Compound & Space group & Case & Theory & Remark & Result & lab value \\
\hline
Ag1 In1 Zr2 & P4/mmm & substitutional Pd on the Ag site, 1 in 8 & HSE06 & doubtful: it includes the strain energy of another functional's geometry & energy of substitution -1.34 eV & - \\
CaTi2Ga4 & I4/mmm & - & SCAN+rVV10 & - & V/N 17.6 Å³ per atom & - \\
Ga3AlN2P2 & P1 & neutral Al vacancy (4-fold site), 32-atom cell, from the pure elements & HSE06 & - & formation enthalpy 2.59 eV & - \\
Cr4 Sc1 Ta1 & F-43m & - & r2SCAN+rVV10 & doubtful: the reference from which the result counts may be unsound & ΔH_f 0.16 eV per atom & - \\
Fe1 Ge4 La2 & Amm2 & neutral Ge vacancy (site 4 of 4), 35-atom cell, from the pure elements & MACE-MPA-0 (machine-learned potential) & - & formation enthalpy 1.70 eV & - \\
Fe5 Ni1 Pt6 & Cmmm & neutral Fe vacancy (site 2 of 3), 36-atom cell, from the pure elements & MACE-MPA-0 (machine-learned potential) & - & formation enthalpy 1.36 eV & - \\
Ni8Al & I4/mmm & neutral Ni vacancy (next to 2 Al and 10 Ni), 27-atom cell, Ni-rich & r2SCAN & - & formation enthalpy 1.60 eV & - \\
ScHfN & P3m1 & (11-20) surface, 8.0 Å film & HSE06 & - & electron work function 3.26 eV & - \\
Sc2SiSe & Cmcm & (001) surface, 7.4 Å film & r2SCAN & doubtful: the average over energy may be far from the value at the Fermi level itself, and can even change the other way & D(E) averaged from about 0.2 eV below to about 0.2 eV above E_F 0.673 states/eV per atom & - \\
Ta2AlC MAX phase & P63/mmc & Zr substituting for Ta, 25% Zr & SCAN & - & D(E) averaged from about 0.4 eV below to about 0.4 eV above E_F 0.314 states/eV per atom & - \\
Al5 As1 Ga3 N7 & Cm & substitutional Sn on the Ga site (site 1 of 3), 1 in 6 & HSE06 & doubtful: the cell isn't fully relaxed & D(E) averaged from about 0.4 eV below to about 0.4 eV above E_F 0.030 states/eV per atom & - \\
Ag8 Ca3 & Im-3m & - & HSE06 & - & calculated energy gap between occupied and unoccupied states 0.000 eV & - \\
TaSn3Te6Se2 & Pm & - & LDA & - & D(E) averaged from about 0.4 eV below to about 0.4 eV above E_F 0.480 states/eV per atom & - \\
scheelite-type LuVO4 & I41/a & - & PBEsol & - & calculated electronic band gap 2.55 eV & LuVO4 (I41/amd): band gap = 3.87 eV (luminescence excitation spectra) \\
Hf5 S2 Se6 Te2 & P3m1 & substitutional As on the Te site (site 1 of 2), 1 in 6 & r2SCAN+D3(BJ) & - & energy of substitution 1.08 eV & - \\
Ag4 Al3 (11-20) & R3m & 7.3 Å film & PET-OMAD-S (machine-learned potential) & - & surface formation energy 1.13 J/m² & - \\
HfZr2Tl6Ga3 & Fmmm & - & r2SCAN & - & ΔH_f -0.01 eV per atom & - \\
CaLaY2Ru & P4/mmm & neutral Ca-on-La antisite, 30-atom cell & PBEsol & - & D(E) averaged from about 0.4 eV below to about 0.4 eV above E_F 1.005 states/eV per atom & - \\
ordered SnS1.5Te0.5 & Pmc2_1 & nanosheet, 1 layer & TM & doubtful & valence band maximum below the vacuum level 5.65 eV & - \\
C3 Ge2 Si3 & C2 & - & PET-OMAD-S+D3(BJ) (machine-learned potential) & - & V/N 12.9 Å³ per atom & - \\
Ag2CdP2S6 & C2/c & - & HLE17 & - & average electron effective mass 0.35 m0 & - \\
Al2 Cu2 Fe1 Hf2 Pd1 & Pmm2 & neutral Cu-on-Hf antisite, 32-atom cell, from the pure elements & r2SCAN & - & formation enthalpy 1.56 eV & - \\
As1 Cs1 Cu1 & C2/m & neutral As vacancy, 36-atom cell & GAM & - & D(E) averaged from about 0.4 eV below to about 0.4 eV above E_F 0.566 states/eV per atom & - \\
Al3 Co2 Mn1 & P4/mmm & - & HSE12s & - & magnetic moment per atom 1.01 μB/atom & - \\
Li2Ba2PSb & P-6m2 & neutral Sb-on-P antisite, 24-atom cell & r2SCAN & - & mean radial displacement of the defect's first coordination shell (positive outward) 0.135 angstrom; max. displacement of host atoms 0.135 angstrom & - \\
As1 H2 In1 O5 & P-1 & substitutional Pb on the In site, 1 in 4 & LDA & doubtful: it includes the strain energy of another functional's geometry & energy of substitution 2.52 eV & - \\
NbAsO5 & P4/n & Sn substituting for Nb, 1 in 4 & r2SCAN & - & lattice constant a 6.564 angstrom; unit-cell edge length c 4.074 angstrom; ⟨d⟩ from the doped site to its 5 NNs 2.041 angstrom; change in cell volume per atom -0.350 % & - \\
ordered Hf0.875Ti0.125C & R-3m & - & PBEsol & - & D(E) averaged from about 0.4 eV below to about 0.4 eV above E_F 0.153 states/eV per atom & - \\
Al2 Au1 Ti3 (110) & P4/mmm & 8.0 Å film & r2SCAN & - & surface formation energy 1.80 J/m² & - \\
Nb1 Se1 Si1 & P4/nmm & substitutional As on the Si site, 1 in 8 & HISS & - & D(E) averaged from about 0.4 eV below to about 0.4 eV above E_F 0.311 states/eV per atom & - \\
Ba2MgAsSb & Cmc21 & (100) surface, 7.1 Å film & SG4 & - & valence band maximum below the vacuum level 3.37 eV & - \\
In4Al4As3Sb5 & Cm & neutral As-on-Al antisite (next to 1 As and 3 Sb), 32-atom cell & r2SCAN & - & mean radial displacement of the defect's first coordination shell (positive outward) 0.114 angstrom; max. displacement of host atoms 0.205 angstrom & - \\